Simulation summary

According to PBEsol, hexagonal BiTeF [P6_3mc] (+2% biaxial strain in the (0001) plane) (remark: without LO-TO splitting) has a highest optical phonon frequency at Γ of 201 cm^-1.

According to PET-MAD-S 1.6 (machine-learned potential), rhombohedral rubidium gold fluoride (RbAuF6) [R-3m] (remark: without LO-TO splitting) has a highest optical phonon frequency at Γ of 615 cm^-1.

At the PET-MAD-S 1.6 (machine-learned potential) level, orthorhombic Nb-Mo compound Nb3Mo5 [Fmmm] (remark: without LO-TO splitting) shows a highest optical phonon frequency at Γ of 228 cm^-1.

At the PBEsol level, rhombohedral magnesium tin zinc oxide (Mg2SnZn2O5) [R3m] (remark: without LO-TO splitting) shows a highest optical phonon frequency at Γ of 593 cm^-1.

At the HSE06 level, LaFe2C2 [I4/mmm] (remark: without LO-TO splitting) shows a highest optical phonon frequency at Γ of 622 cm^-1.

At the PBEsol level, tetragonal Cu2PS4 [I-42m] (remark: without LO-TO splitting) shows a highest optical phonon frequency at Γ of 505 cm^-1.

At the r2SCAN level, rhombohedral indium gallium aluminum antimonide (InGa3AlSb5) [R3m] (+2% biaxial strain in the (0001) plane) (remark: without LO-TO splitting) shows a highest optical phonon frequency at Γ of 317 cm^-1.

According to PBEsol, tetragonal La-Zr compound LaZr3 [P4/mmm] (remark: without LO-TO splitting) has a highest optical phonon frequency at Γ of 188 cm^-1.

At the r2SCAN+D3(BJ)-ATM level, tetragonal CsRbGeBr4 [I4mm] (-1% biaxial strain in the (110) plane) (remark: without LO-TO splitting) shows a highest optical phonon frequency at Γ of 137 cm^-1.

According to Stillinger-Weber (force field), monoclinic CdHgSeTe [Pm] (+1.6% uniaxial strain along [001], other dimensions held) (remark: without LO-TO splitting) has a highest optical phonon frequency at Γ of 230 cm^-1.

According to r2SCAN, LaCeIr2Ga6 [Amm2] (+1% biaxial strain in the (001) plane) (remark: without LO-TO splitting) has a highest optical phonon frequency at Γ of 252 cm^-1.

At the PET-OMat-S (machine-learned potential) level, Sn2GePb5 [P3m1] (remark: without LO-TO splitting) shows a highest optical phonon frequency at Γ of 154 cm^-1.

At the HSE06 level, LaAuO2 [R-3m] (+0.5% biaxial strain in the (0001) plane) (remark: without LO-TO splitting) shows a highest optical phonon frequency at Γ of 640 cm^-1.

According to PET-OMAD-S (machine-learned potential), MgBePb2P4 [I-4] (remark: without LO-TO splitting) has a highest optical phonon frequency at Γ of 555 cm^-1.

At the r2SCAN+D4 level, tetragonal beryllium zinc selenide (BeZnSe2) [P-4m2] (remark: without LO-TO splitting) shows a highest optical phonon frequency at Γ of 519 cm^-1.

According to SG4, hexagonal AlB2 (aluminum diboride) [P6/mmm] (+2.4% uniaxial strain along [11-20], other dimensions held) (remark: doubtful; without LO-TO splitting) has a highest optical phonon frequency at Γ of 965 cm^-1. In the lab, unstrained AlB2 (hexagonal AlB2-type, P6/mmm) shows a highest zone-centre phonon of 980 cm⁻¹ (Raman scattering).